the strontium calcium cadmium telluride SrCa4CdTe6 in C2/m, #12 was studied in HISS+SOC, where its volume equals 32.7 Å³/atom.
Within HSE06+D3, HfS3SeZr in Pm, #6 (under uniaxial strain of +1% in the [001] direction) is found to have a volume of 23.9 Å³/atom.
AsRhSe in P213, #198 was studied in r²SCAN+rVV10, where its volume equals 17.5 Å³/atom.
Ge4SiSn7 in P3m1, #156 (biaxially strained by +1.6% in the (0001) plane) was studied in GFN1-xTB (tight binding), where its volume equals 29.8 Å³/atom.
Within MS1, InGa2BAs3P in Cm is found to have a volume of 21.2 Å³/atom.
Within DFT-r2SCAN, HfNa2O6Te in R-3, #148 is found to have a volume of 11.9 Å³/atom.
Within BEEF-vdW, MgZnSe2 in I-42d is found to have a volume of 25.6 Å³/atom.
L12 NbZn3 was studied in HISS, where its volume equals 15.0 Å³/atom. As measured, NbZn3 (Pm-3m) has a volume of 15.22 Å³/atom (diffraction).
Within DFT-HSE06, cesium lead bromide (CsPbBr3) in Cmcm, #63 is found to have a volume of 39.9 Å³/atom. Experimentally, CsPbBr3 (Pnma) has a volume of 39.66 Å³/atom (293 K, diffraction).
Within DFT-r2SCAN, the lanthanum zinc silicide LaZnSi in P-6m2, #187 (biaxially strained by +3% in the (0001) plane) is found to have a volume of 23.6 Å³/atom.
Within optB88-vdW, the rubidium yttrium indium sulfide RbY2InS4 in P-6m2, #187 (biaxially strained by -2% in the (11-20) plane) is found to have a volume of 25.7 Å³/atom.
Within DFT-PBEsol, VHf2MoC4 in Pmmm is found to have a volume of 10.8 Å³/atom.
AsPd2Te in P-6m2, #187 was studied in mBEEF, where its volume equals 19.0 Å³/atom.
intermetallic ScNb2Mn3 in P4/mmm, #123 was studied in MS-PBEl (remark: doubtful: it relaxed to a cell whose proportions differ from the given one's by over 8%), where its volume equals 16.0 Å³/atom.
the sodium palladium hydride Na2PdH6 in Fm-3m, #225 was studied in optB88-vdW, where its volume equals 10.8 Å³/atom.
Mg3Zn3S2Te4 in Cm was studied in DFT-PBEsol, where its volume equals 27.0 Å³/atom.